DFT results

* PbSnO2 (P4/nmm): PBE0@PBE calculated E_g (direct) 3.043 eV
* wurtzite ZnSe (P63mc), (10-10) surface, 3.4 Å film: PBE+D3(BJ) calculated E_g (direct) 2.575 eV; vs observed: bulk ZnSe (wurtzite, P63mc): band gap = 2.8 eV
* (001) Na4SnS4 surface (P-42_1c), 3.5 Å thick film: HSE06@PBE calculated E_g (direct) 3.148 eV
* ordered Ge0.5Si0.5P (Cm), nanosheet, 2 monolayers: PBE+D3 calculated E_g (direct) 1.017 eV
* (010) MgGeAs2 surface (Pna2_1), 12.6 Å thick film: HSE06@PBE calculated E_g (direct) 1.992 eV
* (010) Ga2AlN3 surface (Imm2), 4.7 Å thick film: PBE+D3(BJ) calculated E_g (direct) 1.836 eV; vs observed: Ga2AlN3 (alloy, P63mc): band gap = 4.09 eV (film, photoluminescence peak)
* (11-20) Cs2PtC2 surface (P-3m1), 5.6 Å thick film: HSE06@PBE calculated E_g (direct) 1.982 eV
* (110) zincblende CdO surface, 14.2 Å thick film: DFT (PBE) calculated E_g (direct) 0.304 eV; vs observed: CdO (Fm-3m): smallest direct gap = 2.22 eV (polycrystal, optical, degenerate n-type, annealed at 800 C, Burstein-shifted, photocurrent spectroscopy)
* (11-20) ordered Si0.5Ge0.5 surface (P3m1), film thickness: 7.9 Å, termination: H: HSE06 hybrid DFT calculated E_g (direct) 1.875 eV
* (001) rutile MgF2 surface (P4_2/mnm), 4.6 Å thick film: HSE06+D3(BJ) calculated E_g (direct) 7.628 eV; vs observed: bulk MgF2 (P42/mnm): band gap = 12.2 eV
* In4Ga2TeSe5 (Cm), nanosheet, 1-layer-thick film: r2SCAN+D3(BJ) calculated E_g (direct) 1.522 eV
* (11-20) CdZnSSe surface (P3m1), 6.2 Å thick film: PBE0@PBE calculated E_g (direct) 3.679 eV; vs observed: Cd0.5Zn0.5S0.5Se0.5 (wurtzite, P63mc): band gap = 2.43 eV (film, 300 K, optical transmission)
* SbBN2 (R3m), (11-20) surface, 4.3 Å film: PBE+D3 (remark: doubtful: the cells may differ in a second way, such as a distortion that only some of them made, so their differences needn't come from the stated change) calculated E_g (direct) 0.482 eV
* chalcopyrite ZnSnP2 (I-42d), (110) surface, 8.0 Å film: PBE0@PBE calculated E_g (direct) 2.454 eV; vs observed: bulk ZnSnP2 (chalcopyrite, I-42d): band gap = 1.66 eV (at Γ)
* Rb2K3Cl5 (C2/m): PBE0@PBE calculated E_g (direct) 7.415 eV
* Sn3SSe5 (Cm): DFT-LDA calculated E_g (direct) 0.664 eV; vs observed: Sn3SSe5 (alloy, P-3m1): optical gap = 1.41 eV (300 K, piezoreflectance)